[HSE06] ordered AgAlSTe0.5Se0.5 (P1), 50% unlike-species pairs, P1 ordering: cell volume per atom = 24.4 A^3/atom
[SevenNet-0 (machine-learned potential)] ErTi2Ga4 (I4/mmm), biaxial ε∥ = +1%, (001) plane: cell volume per atom = 17.8 A^3/atom; vs experimental value: unstrained ErTi2Ga4 (I4/mmm): volume 17.57 Å³/atom (diffraction)
[vdW-DF3-opt2] SrPbGe2O6 (Fm-3m): cell volume per atom = 11.3 A^3/atom
[GFN1-xTB (tight binding)] W2SSe3 (P3m1): cell volume per atom = 18.3 A^3/atom